Computed values

When TiNiS2(010) (Imm2, #44) (film 11.2 angstroms in thickness) is calculated with DFT-PBEsol, the calculated band gap is 0.00 eV.
When strontianite (strontium carbonate) (Pnma, #62) is calculated with SevenNet-0 (machine-learned potential), the volume is 13.5 Å³ per atom. Experiment gives it a volume of 12.95 Å³/atom (diffraction).
When a substitutional cerium impurity at the silicon site (CeSi) (site 5 of 5) in HfSi5N8 (Pm, #6) (1 in every 15 substituted) is calculated with DFT-r2SCAN (remark: doubtful: it includes the strain energy of another functional's geometry), the substitution energy is 1.93 eV.
When an ultrathin sheet of ScSb3SeTe5 (Cm, #8) (2L) is calculated with PBE+D3(BJ), the cleavage energy is 0.48 J/m².
When Li2CS2O (Cc, #9) is calculated with DFT-PBE, the volume is 15.9 Å³ per atom.
We ran rev-vdW-DF2 on ordered Sn0.5Ge0.5O (P4/nmm, #129) and found that its calculated widest gap near the Fermi level is 0.914 eV and its calculated gap between filled and empty levels is 0.914 eV.
We ran optB88-vdW on Cu3AgO2 (R-3m, #166) (remark: doubtful: the cell and its end members may not have kept one structure) and found that its energy of mixing from Cu2O and Ag2O in the Pn-3m structure is -20.21 meV/atom.
We ran PBE+D3(BJ) on InAl2Sb3(010) (Imm2, #44) (film 6.7 angstroms in thickness) (remark: doubtful: the gap is so narrow that the bands may be crossed or inverted) and found that its calculated smallest direct gap is 0.637 eV.
When a substitutional gallium impurity at the aluminum site (GaAl) in ordered AlAs0.5P0.5 (P-4m2, #115) (1 in every 16 substituted) is calculated with DFT-PBE, the substitution energy is 0.37 eV.
We ran SevenNet-l3i5 (machine-learned potential) on a substitutional sulfur impurity at the antimony site (SSb) in cubic antiperovskite Ca3NSb (1 in every 7 substituted) and found that its substitution energy is -0.44 eV.
When NbMoN2 (Pmm2) is calculated with r²SCAN+D3(BJ)-ATM, the energy of formation is -0.93 eV per atom.
We ran PBE+D3(BJ) on an ultrathin sheet of MoSTe (P-3m1, #164) (3L) (remark: doubtful) and found that its ionization potential is 3.65 eV.